Simulation summary

- Si2CN4 (Aea2): r²SCAN theoretical E_g 4.9 eV
- KTl2InF4 (Pm): GGA-PBEsol (remark: doubtful) c-axis length 5.861 Å
- PtTe (R-3m), -1.6% (0001) biaxial strain: optB88-vdW (remark: without LO-TO splitting) highest phonon wavenumber at q = 0 (without LO–TO splitting) 167 cm-1; vs experiment: PtTe (R-3m): highest zone-centre phonon = 185.1 cm⁻¹ (film, Raman)
- ZrSn3S5Se3 (R3m): HSE V/N 25 Å³/atom
- ZrNiCuZn (F-43m): PET-OMat-S (machine-learned potential) polycrystalline longitudinal sound velocity 4.604 km/s, S-wave velocity of the polycrystalline material 1.819 km/s, elastic-constant Debye temperature T_D 251.1 K
- ZrNb3 (Fm-3m): TPSS DOS near E_F (about ±0.2 eV) 1.690 states/eV per atom, mean Fermi velocity ⟨v_F⟩ 4.439 10⁵ m/s
- Lu4InGaN6 (P2/m): HSE formation enthalpy -1.2 eV atom⁻¹
- Gd3GaO6 (Cm): GGA-PBEsol V/N 15 Å³/atom; vs experiment: Gd3GaO6 (Cmc21): volume = 13.89 Å³/atom (diffraction)
- SnGeSi6 (P-42m): HSE03 theoretical E_g 0.5 eV
- Ba4SeTe3 (Cmmm): HISS theoretical smallest direct gap 2.499 eV
- Hf3Si2 (P4/mbm): GGA-PBEsol (remark: without LO-TO splitting) highest phonon wavenumber at q = 0 (without LO–TO splitting) 420 cm-1
- Y2ErAuZn2 (P-3m1): GGA-PBEsol V/N 22 Å³/atom
- Cd2Hg2S3Te (Pc): GGA-PBEsol S-wave velocity of the polycrystalline material 1.535 km/s, elastic-constant Debye temperature T_D 171.6 K
- LiCdSeCl (R3m): r²SCAN theoretical smallest direct gap 2.030 eV
- CaLaAl2Si2 (P-3m1): GGA-PBEsol wavenumber of the lowest-lying optical phonon at the Brillouin zone centre (negative if imaginary) 77.32 cm-1, 300 K lattice-scattering resistivity in the basal plane 44.31 μΩ·cm, phonon-limited resistivity along the c axis at 300 K 74.41 μΩ·cm, λ_e-ph 0.583, electronic mean free path ℓ at 300 K 4.318 nm
- CuGePTe (R3m): DFT-LDA DOS near E_F (about ±0.2 eV) 0.318 states/eV per atom, mean Fermi velocity ⟨v_F⟩ 4.570 10⁵ m/s
- InHgBi2P2 (Pm), in the unit cell of InHgBi2As2: SOGGA DOS near E_F (about ±0.2 eV) 0.427 states/eV per atom
- CaMgCu (I4mm): PET-OMat-S (machine-learned potential) compression modulus 38 GPa
- WMoRu6 (P-6m2): PET-MAD-S 1.6 (machine-learned potential) compression modulus 256 GPa
- η-AuSn4 (Ccce), +1.6% (001) biaxial strain: r²SCAN longest Au–neighbour distance in the first coordination sphere 2.912 Å, out-of-plane strain normal to (001) -1.502 %
- Cu3Au2Sn (C2/m), -3% (010) biaxial strain: r²SCAN-L DOS near E_F (about ±0.2 eV) 0.316 states/eV per atom, energy relative to the unstrained structure 5.349 meV/atom, ⟨σ_∥⟩ (tension positive) -1.728 GPa
- ZrPd2P2 (P-3m1): PBEsol+DMFT theoretical E_g 0.0 eV
- M'-type lutetium tantalate: r²SCAN theoretical smallest direct gap 4.897 eV
- In5As4Sb (I-4): r²SCAN+SOC V/N 30 Å³/atom